Simulation summary

revPBE+D3(BJ) predicts that magnesium monoxide (MgO) (#225) has an incompressibility of 160 GPa. Experiment gives MgO (Fm-3m) a bulk modulus of 162 GPa (300 K).
PET-OMAD-S (machine-learned potential) gives ZrTiO4 (Cmmm) (+0.8% biaxial strain in the (100) plane) an E_strained − E_unstrained of 2.270 meV/atom and a mean biaxial stress (tension positive) of 3.908 GPa.
PET-OMAD-S (machine-learned potential) predicts that molybdenum dinitride (MoN2) (#194) has an incompressibility of 319 GPa. In the lab, MoN2 (3-layer polytype, R3m) shows a bulk modulus of 77 GPa (powder, 300 K, synchrotron XRD in diamond-anvil cell).
DFT-LDA gives MgZn3Se2Te2 (#156) an average electron effective mass of 0.12 m0.
rev-vdW-DF2 predicts that Ba2Ge2S3Se3 (#12) has a theoretical band gap of 0.00 eV.
PBE+U gives the lithium tungsten cobalt oxide Li3WCo4O8 (#12) a lattice constant a of 10.30 Å, a b-axis lattice constant of 6.117 Å, a lattice parameter c of 6.159 Å and a conventional-cell β of 126.2 deg.
GGA-PBEsol gives Sc2RuBiO6 (R3) (-0.75% biaxial strain in the (0001) plane) (remark: doubtful: the smearing may have much effect on the result) a magnetic moment per atom of 0.10 μ_B/atom.
rev-vdW-DF2 predicts that CrVSe2Te2 (#187) ((0001) biaxial strain, ε = +3%) has a V/N of 22.3 Å³ per atom.
DFT-LDA gives the lead zirconium niobium oxide Pb2ZrNbO6 (#160) a theoretical band gap of 0.00 eV.
MACE-MPA-0 (machine-learned potential) predicts that the sodium tantalum niobium oxide Na2TaNbO6 (#83) (remark: without LO-TO splitting) has a highest-frequency Γ mode without LO–TO splitting of 880 cm^-1.
r²SCAN predicts that In2SbAs (#115) has a V/N of 31.8 Å³ per atom.
vdW-DF-C09 gives MnP-type FeP (Pnma) (+3% biaxial strain in the (010) plane, other dimensions held) (remark: doubtful) a density of states N(E) averaged over approximately EF ± 0.2 eV of 0.209 states/eV per atom.
revPBE+D3(BJ) predicts that Zn2GeSiN4 (#7) ((010) biaxial strain, ε = +3%) (remark: doubtful) has a directionally averaged hole effective mass (harmonic mean) of 0.683 m0.
DFT-LDA predicts that the rubidium potassium aluminum hydride RbKAl2H8 (#65) has a V/N of 11.0 Å³ per atom.
PBE0 predicts that 2H-copper scandium oxide (#194) has a theoretical band gap of 4.54 eV. Experiment gives CuScO2 (phase not stated) an optical gap of 3.3 eV.
revPBE+D3(BJ) predicts that Si5GeN8 (#9) (-2.4% strain along the [100] axis, no transverse cell relaxation) has a theoretical lowest direct band-gap energy E_dir of 4.694 eV.
PBEsol+U gives the cadmium vanadium tin oxide CdV2SnO6 (#146) a density of states N(E) averaged over approximately EF ± 0.2 eV of 0.501 states/eV per atom, a spin polarization near EF of 100 % and a max. atomic spin moment ms of 1.265 Bohr magnetons.
PET-OMat-S (machine-learned potential) gives the scandium aluminum nitride ScAlN2 (#123) (+1% uniaxial strain parallel to [100]) (remark: without LO-TO splitting) a highest-frequency Γ mode without LO–TO splitting of 633 cm^-1.
revPBE gives YPS (Y2Si2O7) (#12) (in the Sc2Si2O7 lattice) a theoretical lowest direct band-gap energy E_dir of 5.549 eV.
GGA-PBE gives the zirconium aluminum carbide Zr3Al3C5 (#194) a density of states N(E) averaged over approximately EF ± 0.4 eV of 0.091 states/eV per atom.
DFT-LDA gives a sheet of TiSSe a WF of 5.67 eV.
r²SCAN predicts that SnGe4Te5 (#8) ((001) biaxial strain, ε = -1.2%) has a lattice constant a of 7.266 Å, a b-axis lattice constant of 21.01 Å, a lattice parameter c of 4.475 Å, a density of 6.030 g/cm3, a nearest-neighbor distance averaged over all atoms of 2.821 Å and a min. Te–1NN distance of 2.798 Å.
GGA-PBE predicts that Zn4P2S (#123) has a V/N of 18.0 Å³ per atom.
GGA-PBE gives the calcium zinc nitride Ca2ZnN2 (#139) (+1.2% uniaxial strain parallel to [110]) a lowest Γ-point phonon frequency excluding acoustic modes (imaginary reported as negative) of 146.8 cm^-1.
GGA-PBE predicts that L11 PtCu (#166) (-1% uniaxial strain parallel to [0001]) has a theoretical band gap of 0.00 eV.
PBE+D3(BJ) gives In3TeSeS (#8) ((100) biaxial strain, ε = -1%) a lattice constant a of 20.48 Å, a b-axis lattice constant of 4.039 Å, a lattice parameter c of 9.766 Å, a density of 5.336 g/cm3, a nearest-neighbor distance averaged over all atoms of 2.642 Å and a min. S–1NN distance of 2.542 Å.
GGA-PBEsol gives CsPbCl3 (R3m) (+0.5% biaxial strain in the (0001) plane) a theoretical band gap of 1.82 eV.
GGA-PBEsol predicts that the iron nickel boride FeNiB2 (#26) (+0.8% uniaxial strain parallel to [010]) has a longest B–X distance (X = first-shell neighbor) of 2.145 Å and an average Poisson strain of -0.252 %.
SevenNet-0 (machine-learned potential) gives Al2AsSb (#160) a second-order elastic constant C44 of 20.84 GPa.
SevenNet-0 (machine-learned potential) predicts that the Sc-Ir-Cu-Al compound Sc4IrCuAl2 (#166) has a G_VRH of 23.94 GPa, a polycrystalline Young's modulus (Hill) of 66.08 GPa, a second-order elastic constant C11 of 129.0 GPa, a second-order elastic constant C12 of 76.40 GPa, a second-order elastic constant C13 of 71.03 GPa and a second-order elastic constant C33 of 132.8 GPa.
GGA-PBE predicts that cubic caesium lead fluoride ((001) biaxial strain, ε = +1%) has a lowest Γ-point phonon frequency excluding acoustic modes (imaginary reported as negative) of -64.30 cm^-1.
GGA-PBEsol gives the titanium niobium nitride Ti2NbN3 (#164) a V/N of 9.7 Å³ per atom.